DFT results

crystal  space group  experiment  method  result
Sr2MnHfO6  Fm-3m, #225  -  r²SCAN+U shifted to the HSE06 gap  long-wavelength refractive index 2.16; optical permittivity ε_opt 4.68; 589 nm refractive index 2.24; Abbe number V_d 20; direct absorption edge (α = 1 μm⁻¹) 3.90 eV; calculated absorption threshold measured from the band-gap energy 0.44 eV
KSbBrF3  P-1  -  r²SCAN shifted to the HSE06 gap  long-wavelength refractive index 1.78; optical permittivity ε_opt 3.17; 589 nm refractive index 1.83; long-wavelength refractive-index anisotropy 0.172; birefringence (λ = 589 nm) 0.202; Abbe number V_d 23
CrV2O5  Cc, #9  -  r²SCAN+U shifted to the HSE06 gap  long-wavelength refractive index 2.59; optical permittivity ε_opt 6.68; 589 nm refractive index 3.51; long-wavelength refractive-index anisotropy 0.392; birefringence (λ = 589 nm) 1.258; direct absorption edge (α = 1 μm⁻¹) 1.83 eV
Ca2PtN2  I4/mmm, #139  -  r²SCAN shifted to the HSE06 gap  long-wavelength refractive index 3.13; optical permittivity ε_opt 9.82; 589 nm refractive index 5.18; long-wavelength refractive-index anisotropy 0.988; birefringence (λ = 589 nm) 3.573; direct absorption edge (α = 1 μm⁻¹) 1.36 eV
KAg2RhF6  R-3, #148  -  r²SCAN shifted to the HSE06 gap  long-wavelength refractive index 1.65; optical permittivity ε_opt 2.71; 589 nm refractive index 1.67; long-wavelength refractive-index anisotropy 0.013; birefringence (λ = 589 nm) 0.016; Abbe number V_d 38
Cs2Ag2GeS4  Fddd, #70  -  r²SCAN+rVV10 shifted to the HSE06 gap  long-wavelength refractive index 2.14; optical permittivity ε_opt 4.57; 589 nm refractive index 2.23; long-wavelength refractive-index anisotropy 0.073; birefringence (λ = 589 nm) 0.084; Abbe number V_d 17
Tl3La(BO3)4  R32, #155  -  r²SCAN shifted to the HSE06 gap  long-wavelength refractive index 1.91; optical permittivity ε_opt 3.66; 589 nm refractive index 1.96; long-wavelength refractive-index anisotropy 0.100; birefringence (λ = 589 nm) 0.117; Abbe number V_d 26
RbCeIn2Br6  R3  -  r²SCAN+U shifted to the HSE06 gap  long-wavelength refractive index 1.79; optical permittivity ε_opt 3.21; 589 nm refractive index 1.84; long-wavelength refractive-index anisotropy 0.018; birefringence (λ = 589 nm) 0.020; Abbe number V_d 26
Ca2AgFeO3Se  P4/nmm, #129  -  r²SCAN shifted to the HSE06 gap  long-wavelength refractive index 2.43; optical permittivity ε_opt 5.89; 589 nm refractive index 2.65; long-wavelength refractive-index anisotropy 0.057; birefringence (λ = 589 nm) 0.008; direct absorption edge (α = 1 μm⁻¹) 2.44 eV
Mg2TiGeN4  Pmn2_1, #31  -  r²SCAN shifted to the HSE06 gap  long-wavelength refractive index 2.25; optical permittivity ε_opt 5.04; 589 nm refractive index 2.32; long-wavelength refractive-index anisotropy 0.080; birefringence (λ = 589 nm) 0.094; Abbe number V_d 23
CsBi(CO3)2  C2/c  -  r²SCAN shifted to the HSE06 gap+SOC  long-wavelength refractive index 1.77; optical permittivity ε_opt 3.14; 589 nm refractive index 1.81; long-wavelength refractive-index anisotropy 0.097; birefringence (λ = 589 nm) 0.102; Abbe number V_d 33
BaAu2SnSeS3  P1, #1  -  r²SCAN+rVV10 shifted to the HSE06 gap  long-wavelength refractive index 2.60; optical permittivity ε_opt 6.76; 589 nm refractive index 2.87; long-wavelength refractive-index anisotropy 0.213; birefringence (λ = 589 nm) 0.265; direct absorption edge (α = 1 μm⁻¹) 2.51 eV
Tl3ZrSb3S8  R-3m, #166  -  r²SCAN+rVV10 shifted to the HSE06 gap  long-wavelength refractive index 3.54; optical permittivity ε_opt 12.6; 589 nm refractive index 4.89; long-wavelength refractive-index anisotropy 0.187; birefringence (λ = 589 nm) 1.148; direct absorption edge (α = 1 μm⁻¹) 1.44 eV
KHgCoCl5  C2/c, #15  -  r²SCAN+U+rVV10 shifted to the HSE06 gap  long-wavelength refractive index 1.83; optical permittivity ε_opt 3.34; 589 nm refractive index 1.88; long-wavelength refractive-index anisotropy 0.075; birefringence (λ = 589 nm) 0.088; Abbe number V_d 20
Sr3PbTe4  P4/mmm  -  r²SCAN shifted to the HSE06 gap+SOC  long-wavelength refractive index 3.03; optical permittivity ε_opt 9.15; 589 nm refractive index 3.59; long-wavelength refractive-index anisotropy 0.466; birefringence (λ = 589 nm) 0.765; direct absorption edge (α = 1 μm⁻¹) 1.15 eV
KCu2IBrCl  P21/m  -  r²SCAN+rVV10 shifted to the HSE06 gap  long-wavelength refractive index 1.98; optical permittivity ε_opt 3.94; 589 nm refractive index 2.05; long-wavelength refractive-index anisotropy 0.061; birefringence (λ = 589 nm) 0.077; Abbe number V_d 21
ZnNiP2O7  P-1  -  r²SCAN+U shifted to the HSE06 gap  long-wavelength refractive index 1.70; optical permittivity ε_opt 2.91; 589 nm refractive index 1.72; long-wavelength refractive-index anisotropy 0.040; birefringence (λ = 589 nm) 0.042; Abbe number V_d 65
K2TiH2F8  P2_1/c, #14  -  r²SCAN shifted to the HSE06 gap  long-wavelength refractive index 1.44; optical permittivity ε_opt 2.07; 589 nm refractive index 1.45; long-wavelength refractive-index anisotropy 0.035; birefringence (λ = 589 nm) 0.037; Abbe number V_d 62
C10H13N5O4  P2_1, #4  -  r²SCAN+rVV10 shifted to the HSE06 gap  long-wavelength refractive index 1.69; optical permittivity ε_opt 2.86; 589 nm refractive index 1.72; long-wavelength refractive-index anisotropy 0.207; birefringence (λ = 589 nm) 0.236; Abbe number V_d 30
CsK2Ga9  I-4m2, #119  -  r²SCAN shifted to the HSE06 gap  long-wavelength refractive index 5.10; optical permittivity ε_opt 26.0; 589 nm refractive index 5.13; long-wavelength refractive-index anisotropy 0.408; birefringence (λ = 589 nm) 2.196; direct absorption edge (α = 1 μm⁻¹) 0.61 eV
lanthanum borate  R3m, #160  LaBO3 (Pnma): refractive index 1.8 (powder, at 589 nm, least principal value, grain immersion in white light)  r²SCAN shifted to the HSE06 gap  long-wavelength refractive index 1.85; optical permittivity ε_opt 3.44; 589 nm refractive index 1.88; long-wavelength refractive-index anisotropy 0.082; birefringence (λ = 589 nm) 0.087; Abbe number V_d 54
C12H32Br2CuO10  P-1, #2  -  r²SCAN+rVV10 shifted to the HSE06 gap  long-wavelength refractive index 1.59; optical permittivity ε_opt 2.54; 589 nm refractive index 1.61; long-wavelength refractive-index anisotropy 0.093; birefringence (λ = 589 nm) 0.115; Abbe number V_d 35
Pb2CuO2IBr  Cm, #8  -  r²SCAN+rVV10 shifted to the HSE06 gap  long-wavelength refractive index 2.55; optical permittivity ε_opt 6.51; 589 nm refractive index 3.03; long-wavelength refractive-index anisotropy 0.260; birefringence (λ = 589 nm) 0.753; direct absorption edge (α = 1 μm⁻¹) 1.84 eV
Cs3Te2OF10  I4/mmm, #139  -  r²SCAN shifted to the HSE06 gap  long-wavelength refractive index 1.76; optical permittivity ε_opt 3.08; 589 nm refractive index 2.11; long-wavelength refractive-index anisotropy 0.440; birefringence (λ = 589 nm) 1.363; direct absorption edge (α = 1 μm⁻¹) 1.22 eV